Calculated properties

* GeSe, sheet, -3% biaxial strain in its plane: GLLB-SC (remark: doubtful: the k-points may have missed a band edge, or a crossing of bands) calculated smallest direct gap 1.092 eV
* SnMgSiO5 (space group Amm2), +2.4% uniaxial deformation along [001], cell otherwise fixed: HSE06 calculated smallest direct gap 4.121 eV
* Ge2N2O (space group Cmc21), (001) in-plane biaxial strain of +3%: HSE03 calculated smallest direct gap 3.305 eV
* ordered MoSe1.75Te0.25 (space group Pm), (001) in-plane biaxial strain of +4.5%: LDA calculated smallest direct gap 0.735 eV
* ZrHfGeSiO8 (space group I-4), (001) in-plane biaxial strain of -1.6%: HSE06@PBE calculated smallest direct gap 6.519 eV
* 2H-carborundum, input structure: wurtzite (B4): GGA-PBEsol calculated smallest direct gap 3.848 eV; vs observed: SiC (3C, F-43m): smallest direct gap 6.0 eV (298 K)
* MgZnW2O8 (space group P2), at 4 GPa: B3LYP calculated smallest direct gap 4.723 eV
* rhombohedral tetraaluminium tricarbide, under uniaxial strain of +2% in the [0001] direction: mBJ calculated smallest direct gap 2.715 eV
* ordered ZnS0.5Te0.5 (space group P3m1): LDA (remark: doubtful: the gap is so narrow that the bands may be crossed or inverted) calculated smallest direct gap 0.113 eV
* ZrAl2CaO6 (space group R32): HSE06@PBE calculated smallest direct gap 5.599 eV
* CaSrNCl (space group R3m), (0001) in-plane biaxial strain of +3.6%: r²SCAN calculated smallest direct gap 2.486 eV
* In2S3 (space group R-3c), +1.5% biaxial strain in the (11-20) plane: PBE+D3(BJ) calculated smallest direct gap 0.646 eV; vs observed: unstrained In2S3 (β, I41/amd): smallest direct gap 2.03 eV (300 K, optical)
* LiAgCl2 (space group R-3m): GGA-PBEsol calculated smallest direct gap 2.896 eV
* ordered W0.5Mo0.5O3 (space group Imma), P = 2 GPa: HSE06@PBE calculated smallest direct gap 1.810 eV
* Ti3Lu4O12 (space group R-3): optB88-vdW calculated smallest direct gap 2.723 eV
* CdZnSn4O10 (space group Amm2), -1% biaxial strain in the (010) plane: HSE06@PBE calculated smallest direct gap 2.593 eV
* SbNiO3 (space group R3): r²SCAN calculated smallest direct gap 1.670 eV
* Al3P2As (space group P3m1): TASK calculated smallest direct gap 3.519 eV
* anti-Ruddlesden-Popper Sr4Sb2O (space group I4/mmm), constrained to the Sr4Bi2O lattice: HSE06@PBE calculated smallest direct gap 1.859 eV
* TlGaSTe (space group Pm): GGA-PBE calculated smallest direct gap 0.451 eV
* Cd2PI (space group R3m), (0001) in-plane biaxial strain of +0.75%: mBJ calculated smallest direct gap 0.961 eV
* thortveitite-type Cd2As2O7 (space group C2/m): GGA-PBE (remark: doubtful) calculated smallest direct gap 2.015 eV
* Ti2N2O (space group Cmc21), under uniaxial strain of +2% in the [100] direction: HSE03 calculated smallest direct gap 3.062 eV
* Al4Te2SeS (space group P3m1), +1.6% biaxial strain in the (0001) plane, other dimensions held: GW (G0W0@PBEsol) calculated smallest direct gap 1.738 eV
* Cd2ZnMg3S3Se3 (space group Cm), +3% uniaxial deformation along [010], cell otherwise fixed: HSE06@PBE calculated smallest direct gap 2.467 eV
* ScTaO4 (scandium orthotantalate) (space group Pc), P = 12 GPa: GW (G0W0@PBEsol) calculated smallest direct gap 5.183 eV
* fluorite calcium difluoride: PBE0@PBE calculated smallest direct gap 10.60 eV; vs observed: smallest direct gap 12.1 eV (far-UV reflectance)
* BeZn3Te4 (space group P3m1): r²SCAN calculated smallest direct gap 2.167 eV
* InB3N4 (space group Pmm2): rev-vdW-DF2 (remark: doubtful: the gap is so narrow that the bands may be crossed or inverted) calculated smallest direct gap 0.536 eV
* Ga4SeS5, sheet, on the lattice of Sc4SeS5: PBEsol0 calculated smallest direct gap 3.784 eV
* zinc-blende Si0.5Ge0.5: GW (G0W0@PBE) calculated smallest direct gap 2.579 eV
* PtS2 (platinum disulphide) (space group P-3m1), under uniaxial strain of -0.8% in the [1-100] direction: PBE+D3(BJ) (remark: doubtful: the gap is so narrow that the bands may be crossed or inverted) calculated smallest direct gap 0.635 eV